Simulation summary

Formula	Symmetry	Case	Method	Remark	Result	expt.
AgBiOSe	P4/nmm	(101) surface, 7.3 Å film	r²SCAN+D3(BJ)-ATM	-	electron affinity 4.38 eV	-
LaFe2PN	Cmcm, orthorhombic	-	LDA	-	density of states within about 0.4 eV of the Fermi level 0.805 states/eV per atom	-
Hf5C4N	C2/m, monoclinic	substitutional Zr on the Hf site (site 1 of 3), substitution level 1/15	SCAN+rVV10	doubtful: it includes the strain energy of another functional's geometry	substitution energy 0.13 eV	-
Ba2TbNbO6	I4/m, tetragonal	-	HISS	-	calculated band gap 4.70 eV	-
AlCu	-	thin film exposing the (010) face, approximately 8 Å thick, indexed in the unit cell of the ordered structure	PBEsol	-	lattice constant a 2.840 Å; lattice constant b 4.873 Å; mean distance to the nearest neighbour 2.496 Å; height between the outermost atoms 6.088 Å	-
Sc4FeTe	C2/c, monoclinic	(001) face, t_film = 10.1 Å	r²SCAN+rVV10	doubtful: it includes the strain energy of another functional's geometry	surface energy 1.51 J/m2	-
YSi	Cmcm, orthorhombic	-	HSE06	-	elastic Debye temperature 460.5 K	-
OsAl2B2	P4/mbm, tetragonal	-	vdW-DF-cx	-	density of states within about 0.4 eV of the Fermi level 0.246 states/eV per atom	-
Ca4Zn3	Fmmm	-	r2SCAN	-	volume 27.7 Å³/atom	-
Y2Ir4GaGe3	P-4m2, tetragonal	neutral Ga on the Ir site (site 2 of 3), relative to the pure elements, supercell of 30 atoms	r²SCAN+SOC	doubtful: it includes the strain energy of another functional's geometry	formation energy 1.49 eV	-
rhombohedral BiFeO3	R3c, rhombohedral	substitutional Ta on the Bi site, substitution level 1/8	r²SCAN+rVV10	-	substitution energy -2.88 eV	-
AgCu8In3	Cm	neutral In vacancy (next to 3 Ag, 12 Cu and 1 In), 36-atom cell	r2SCAN	-	mean outward shift of the defect site's first shell of neighbours -0.056 Å; largest shift of a host atom 0.675 Å	-
Sc5Ru4Ga	P4/mmm	(110) surface, 9.1 Å film	HISS	doubtful: it includes the strain energy of another functional's geometry	surface energy 2.03 J/m2	-
La4Ni3O8	I4/mmm, tetragonal	substitutional Ge on the Ni site (site 1 of 2), substitution level 1/6	AM05	-	density of states within about 0.4 eV of the Fermi level 0.270 states/eV per atom; spin polarisation near the Fermi level -17.02 %; net spin moment of the cell 1.486 μB; largest spin moment on one atom 0.547 μB	-
CrNi7	P-6m2, hexagonal	substitutional Co on the Ni site (site 3 of 3), substitution level 1/21	HISS	doubtful: the cells may be in different spin or electronic states, so their differences needn't come from the stated change	net spin moment of the cell 29.88 μB	-
Cd2STe	R3m, rhombohedral	(11-20) face, t_film = 8.7 Å	WC	doubtful: it includes the strain energy of another functional's geometry	surface energy 0.24 J/m2	-
Sc6P2As3Sb	C2/m	-	WC	-	density of states within about 0.4 eV of the Fermi level 0.163 states/eV per atom	-
Ba2ScSnO6	Fm-3m	Bi substituting for Sn, 1 in 4	r2SCAN	-	lattice constant a 8.335 Å; mean distance from the doped site to its 6 nearest neighbours 2.080 Å; change in volume per atom 0.645 %	-
La2FeCoO6	R-3, rhombohedral	(11-20) face, t_film = 10.9 Å	r2SCAN	-	largest spin moment on one atom 3.842 μB	-
TiMoN	P4/nmm, tetragonal	(100) face, t_film = 4.6 Å	r2SCAN	-	density of states within about 0.2 eV of the Fermi level 0.852 states/eV per atom	-
RhGa4Al	I4/mcm, tetragonal	-	HSE06	-	density of states within about 0.4 eV of the Fermi level 0.296 states/eV per atom; shear modulus (Hill average) 32.33 GPa; Young's modulus (Hill average) 87.59 GPa; elastic constant C11 148.9 GPa; elastic constant C12 49.65 GPa; elastic constant C13 81.34 GPa	-
pyrite-type ZnO2	-	-	M05	-	calculated widest gap near the Fermi level 5.686 eV; calculated gap between filled and empty levels 5.686 eV	ZnO2 (Pa-3): band gap = 4.6 eV (nanostructure, optical absorption)
tetragonal scheelite BiVO4	-	-	r²SCAN+rVV10	-	volume 12.6 Å³/atom	BiVO4 (Pbcn): volume = 13.46 Å³/atom (diffraction)
GaAs	P42/mnm	(100) surface, 6.9 Å film	LDA	-	electron affinity 4.36 eV	GaAs (F-43m): electron affinity = 4 eV (single crystal, (100) face, photoemission yield spectroscopy)